Calculated properties

Task: estimate the optB88-vdW result for wurtzite HgTe (on the lattice of CdTe).
Answer: bulk modulus 40 GPa
Measurements on unstrained HgTe (F-43m) find a bulk modulus of 42.3 GPa.

Task: estimate the MACE-MPA-0 (machine-learned potential) result for BaAlCuS3 (Cmcm).
Answer: bulk modulus 56 GPa

Task: estimate the r2SCAN+D3(BJ) result for SeOCl2 (P21/m).
Answer: bulk modulus 10 GPa

Task: estimate the DFT-PBEsol result for TaRu3 (I4/mmm) (on the lattice of TaAl3).
Answer: bulk modulus 203 GPa

Q: What does DFT (r2SCAN) give for GaInAl2N4 (C2/m) (on the lattice of ScInAl2N4)?
A: The bulk modulus is 191 GPa.

Q: What does PET-OMat-S (machine-learned potential) give for CaCo2Ga2 (I4/mmm) (on the lattice of CaCo2Si2)?
A: The bulk modulus is 138 GPa.

Q: What does EAM (force field) give for CoCu2Al4 (R-3m) (remark: doubtful: it relaxed to a cell whose proportions differ from the given one's by over 8%)?
A: The bulk modulus is 96 GPa.

Task: estimate the SevenNet-0 (machine-learned potential) result for RbSbF4 (C2).
Answer: bulk modulus 12 GPa